NaCu3ZrTe2S2 (Cmm2)
functional: HSE
volume: 24.2 Å³/atom

Pd-Au-In compound Pd4AuIn (C2/m)
functional: GGA-PBEsol
volume: 15.7 Å³/atom

Ti-Ni-Zn-In compound TiNiZnIn (F-43m)
functional: WC
volume: 14.8 Å³/atom

Ru-Ni-Pt compound RuNiPt4 (Amm2)
functional: GGA-PBEsol
volume: 14.1 Å³/atom

Ti-Au-In compound Ti4AuIn3 (P4/mmm)
functional: r²SCAN
volume: 18.4 Å³/atom

Cd-Y-Au-Ag compound Cd3Y3Au2Ag (P-62m)
functional: GGA-PBEsol
volume: 21.9 Å³/atom

Pb2ZnO2Cl2 (C2/m)
functional: rev-vdW-DF2
volume: 20.2 Å³/atom

Rb3K2AgSb2 (rubidium potassium silver antimonide) (R-3m)
functional: r²SCAN
volume: 39.4 Å³/atom

YLuO3 (yttrium lutetium oxide) (R-3)
functional: GGA-PBEsol
volume: 13.8 Å³/atom

Hg2SSe (I-42d)
functional: Stillinger-Weber (force field)
volume: 26.6 Å³/atom

RuWO5 (ruthenium tungsten oxide) (Pmma)
functional: r²SCAN
volume: 12.9 Å³/atom

Hf3Zr3Fe8In2 (Cm)
functional: HSE
volume: 15.2 Å³/atom

Ti-Al compound TiAl2 (Pmmn)
functional: PET-MAD-S 1.6 (machine-learned potential)
volume: 16.3 Å³/atom
observed: TiAl2 (Cmmm): volume = 16.09 Å³/atom (diffraction)

CsK2OCl (P4/mbm)
functional: r²SCAN
volume: 29.9 Å³/atom

CoCuAl2 (Cmme)
functional: HSE
volume: 12.1 Å³/atom

CsRbK2Lu4P4O2 (Amm2)
functional: HSE
volume: 25.6 Å³/atom

Ga-Sn-Bi compound Ga2Sn2Bi (P4/mbm)
functional: PET-OMat-S (machine-learned potential)
volume: 26.0 Å³/atom

Sc3GeTe2 (Fddd)
functional: PET-OMAD-S (machine-learned potential)
volume: 23.1 Å³/atom

Sc4TiIn5 (P4/mmm)
functional: PET-OMat-S (machine-learned potential)
volume: 21.8 Å³/atom

Ti2RhSi2 (titanium rhodium silicide) (C2/m)
functional: PET-OMat-S (machine-learned potential)
volume: 15.0 Å³/atom

Sr-Pt-Au compound Sr6Pt2Au (P-31m)
functional: PET-MAD-S 1.6 (machine-learned potential)
volume: 39.2 Å³/atom

AuSn5P4 (gold tin phosphide) (I4/mmm)
functional: PET-MAD-S 1.6 (machine-learned potential)
volume: 21.8 Å³/atom

Ti2Se5S (Pm)
functional: HSE06+D3
volume: 21.0 Å³/atom

NaGeP (P63mc)
functional: SevenNet-l3i5 (machine-learned potential)
volume: 22.1 Å³/atom